According to rev-vdW-DF2, trigonal TaNb3S5Te3 in P3m1, trigonal has a volume of 21.9 Å³/atom.
At the vdW-DF-cx level, rhombohedral CuInSn2O6 in R3, rhombohedral (+2% axial strain in the [11-20] direction) shows a volume of 12.7 Å³/atom.
According to DFT-r2SCAN, orthorhombic NbWAgCu in Pmm2, orthorhombic has a volume of 15.6 Å³/atom.
According to DFT-r2SCAN, hexagonal YSH in P-6m2, hexagonal has a volume of 15.2 Å³/atom.
According to HSE06+D3, rhombohedral Bi2Se2Te in R3m, rhombohedral has a volume of 30.7 Å³/atom. When Bi2Se2Te (R-3m) is measured, the volume is 29.43 Å³/atom (diffraction).
According to DFT-PBEsol, cubic Co4CuIn in F-43m, cubic (magnetic configuration: parallel) has a volume of 12.4 Å³/atom.
According to DFT-HSE06, rhombohedral Ba2Pd6GaAs in R-3m, rhombohedral has a volume of 22.1 Å³/atom.
At the MACE-MPA-0 (machine-learned potential) level, tetragonal YRu4Si6 in I-42m, tetragonal (-1.5% axial strain in the [110] direction) shows a volume of 16.4 Å³/atom.